Simulation summary

Task: estimate the evGW@r²SCAN result for K3AlF6 (space group Fm-3m) (-1% biaxial strain in the (001) plane).
Answer: calculated E_gap 11.9 eV

Task: estimate the MACE-MPA-0 (machine-learned potential) result for HfMnCoPt (space group Pmmm) ((001) in-plane biaxial strain of +1%).
Answer: atomic volume 15 A^3/atom

Q: What does B3PW91 give for Cu2CdGeSe4 (copper cadmium germanium selenide) (space group I-4) (lattice parameters set to Cu2ZnGeSe4 values)?
A: The calculated E_gap is 1.4 eV.
When unstrained Cu2CdGeSe4 (I-42m) is measured, the band gap is 1.14 eV (powder, external quantum efficiency edge).

Task: estimate the DFT-PBEsol result for Mg2Co3Ga (space group R-3m).
Answer: average DOS within approximately ±0.2 eV of the Fermi level 0.899 states/eV per atom, degree of spin polarisation around EF -52.38 %, modulus of rigidity (Hill average) 62.85 GPa, Young's modulus (Voigt–Reuss–Hill average) 161.4 GPa, C11 219.7 GPa and C12 96.06 GPa

Q: What does PBEsol+D3(BJ) give for AlPTe2Se2 (space group P1) (remark: doubtful)?
A: The directionally averaged hole effective mass (harmonic mean) is 0.741 m₀.

Q: What does DFT-r2SCAN give for Ca2SnO4 (calcium orthostannate) (space group Pbam) ((001) in-plane biaxial strain of +3%)?
A: The atomic volume is 14 A^3/atom.
When unstrained Ca2SnO4 (Pbam) is measured, the volume is 13.02 Å³/atom (diffraction).

Q: What does DFT-PBEsol give for Lu2CN2O2 (space group P6_3/mmc) (remark: doubtful: the cell is unstable against strain in DFT)?
A: The modulus of rigidity (Hill average) is 30.42 GPa, the Young's modulus (Voigt–Reuss–Hill average) is 85.04 GPa, the C11 is 199.6 GPa, the C12 is 100.9 GPa, the C13 is 96.32 GPa and the C33 is 268.0 GPa.

Q: What does rev-vdW-DF2 give for Sr2N (strontium subnitride) (space group R-3m)?
A: The average DOS within approximately ±0.2 eV of the Fermi level is 0.337 states/eV per atom and the mean Fermi speed is 4.500 10⁵ m/s.